tetragonal In2SeS2 (space group I4_1md) by r2SCAN+rVV10 (remark: without LO-TO splitting) => top zone-centre optical mode 354 cm^-1
tetragonal CrNa2RbO4 (space group I-42m) by r2SCAN+U (remark: without LO-TO splitting) => top zone-centre optical mode 825 cm^-1
rhombohedral gallium germanium telluride (space group R-3m) by r2SCAN+D4 (remark: without LO-TO splitting) => top zone-centre optical mode 297 cm^-1; vs experiment: highest zone-centre phonon = 296 cm⁻¹ (alpha, trigonal layered, 300 K, Raman scattering)
tetragonal tristrontium aluminate (space group I4/mmm) by PBE0 (remark: without LO-TO splitting) => top zone-centre optical mode 748 cm^-1
rhombohedral GaZnPS (space group R3m) by r2SCANh (remark: without LO-TO splitting) => top zone-centre optical mode 379 cm^-1
tetragonal Ga5AgS8 (space group P-42m) by HSE06 hybrid DFT (remark: without LO-TO splitting) => top zone-centre optical mode 397 cm^-1
monoclinic ZnMg2S3 (space group Cc) by r2SCAN+rVV10 (remark: without LO-TO splitting) => top zone-centre optical mode 362 cm^-1
trigonal CdMg2O3 (space group P-3m1) by HSE06 hybrid DFT (remark: without LO-TO splitting) => top zone-centre optical mode 605 cm^-1